## CrGa8W (C2/m)
PET-OMat-S (machine-learned potential) results
shear modulus (VRH average): 36.80 GPa
E_VRH: 98.80 GPa

## rutile tin dioxide (P42/mnm)
rigid-ion Morse (force field) results
shear modulus (VRH average): 116.7 GPa
E_VRH: 296.1 GPa
elastic constant C11: 302.1 GPa
elastic constant C12: 188.0 GPa
elastic constant C13: 131.3 GPa
elastic constant C33: 421.5 GPa
lab value: shear modulus 98 GPa (polycrystal, ultrasonic), Young's modulus 233 GPa, C11 261.7 GPa (single crystal), C12 177.2 GPa (single crystal), C13 156 GPa (single crystal, ultrasonic pulse superposition), C33 449 GPa (single crystal, ultrasonic pulse superposition)

## Ge3SSe2 (P-3m1)
MACE-MPA-0 (machine-learned potential) results
shear modulus (VRH average): 32.81 GPa
E_VRH: 84.08 GPa
elastic constant C11: 106.0 GPa
elastic constant C12: 34.76 GPa
elastic constant C13: 51.65 GPa
elastic constant C33: 88.28 GPa

## TlBiS2 (P63/mmc)
SevenNet-0 (machine-learned potential) results
shear modulus (VRH average): 13.59 GPa
E_VRH: 36.18 GPa
elastic constant C11: 57.47 GPa
elastic constant C12: 27.93 GPa
elastic constant C13: 25.68 GPa
elastic constant C33: 48.73 GPa

## Ni3Pd (P-6m2)
EAM (force field) results
shear modulus (VRH average): 55.00 GPa
E_VRH: 146.0 GPa
elastic constant C11: 240.2 GPa
elastic constant C12: 124.7 GPa
elastic constant C13: 79.22 GPa
elastic constant C33: 228.1 GPa

## AuSiV6 (Pm-3)
MACE-MPA-0 (machine-learned potential) results
shear modulus (VRH average): 62.29 GPa
E_VRH: 165.4 GPa
elastic constant C11: 248.4 GPa
elastic constant C12: 115.5 GPa
elastic constant C44: 59.65 GPa

## Al2As3Ga3InN3 (P31m)
MACE-MPA-0 (machine-learned potential) results
shear modulus (VRH average): 35.54 GPa
E_VRH: 92.70 GPa
elastic constant C11: 118.8 GPa
elastic constant C12: 56.70 GPa
elastic constant C13: 51.56 GPa
elastic constant C33: 155.8 GPa

## Mg7SSeTe5 (Cm)
PET-MAD-S 1.6 (machine-learned potential) results
shear modulus (VRH average): 14.58 GPa
E_VRH: 38.91 GPa
isotropic Poisson ratio (VRH): 0.334
longitudinal sound velocity v_l (polycrystalline): 4.062 km s⁻¹
v_t (polycrystal): 2.028 km s⁻¹
Debye temperature from elastic wave velocities: 216.2 K